When Nb<sub>2</sub>WSe<sub>6</sub> (space group C2/m) is calculated with GFN1-xTB (tight binding), the electronic density of states near the Fermi level (within about 0.4 eV) is 0.708 states/eV per atom.
When ScPt2Ge (space group Cmcm) is calculated with HSE06, the V/N is 16.5 A^3/atom.
When the neutral point defect Cu<sub>Ge</sub> (site 2 of 3) in Ca<sub>2</sub>Cu<sub>3</sub>ZnGe<sub>4</sub> (space group P-4m2) (30-atom cell, from the pure elements) is calculated with r2SCAN, the E<sub>form</sub> is 0.32 eV.
We ran HSE06 on the point defect Cr<sub>Si</sub> (site 2 of 2) in two-layer pseudowollastonite (calcium metasilicate) (space group C2/c) (1 in 6) (remark: doubtful: two programs disagree under PBEsol) and found that its maximum spin magnetic moment on a single atom is 1.590 μB.
We ran PBEsol on triuranium octoxide (space group Cmmm) (remark: doubtful) and found that its electronic density of states near the Fermi level (within about 0.4 eV) is 0.905 states/eV per atom and its spin polarisation of the electronic states near the Fermi level is 70.02 %.
When La<sub>6</sub>Rh<sub>2</sub>CoAu (space group R3) is calculated with PBEsol, the electronic density of states near the Fermi level (within about 0.4 eV) is 0.855 states/eV per atom.
When a Ni dopant on a vanadium site in MgVGaO₄ (space group Imma, #74) (1 out of 4) is calculated with r2SCAN, the spin polarisation of the electronic states near the Fermi level is 100 %, the net spin magnetisation per cell is 7 μB and the maximum spin magnetic moment on a single atom is 1.653 μB.
We ran r2SCAN+rVV10 on the neutral point defect Vac<sub>Ru</sub> in V<sub>5</sub>RuSi<sub>2</sub> (space group P-4m2) (32-atom cell, from the pure elements) and found that its E<sub>form</sub> is 4.00 eV.
We ran PBEsol on lithium aluminum telluride (space group I-42d) and found that its density is 4.064 g/cm³, its mean distance to the closest neighbouring atom is 2.653 angstrom, its a is 6.341 angstrom, its c lattice constant is 11.75 angstrom and its average distance from Al to its 4 nearest neighbors is 2.624 angstrom. As measured, it has a = 6.351, c = 11.691 Å.
We ran PBEsol on the neutral point defect V<sub>As</sub> in InAl<sub>2</sub>NAs<sub>2</sub> (space group I-4m2) (30-atom cell, from the pure elements) and found that its E<sub>form</sub> is 1.05 eV.
When NbPt<sub>8</sub> (space group I4/mmm) is calculated with r2SCAN, the V/N is 15.4 A^3/atom.
We ran HSE06 on the point defect Ga<sub>Sn</sub> in BeCu<sub>2</sub>SnSe<sub>4</sub> (space group I-4) (1 in 4) (remark: doubtful: it includes the strain energy of another functional's geometry) and found that its ΔE<sub>sub</sub> is -0.12 eV.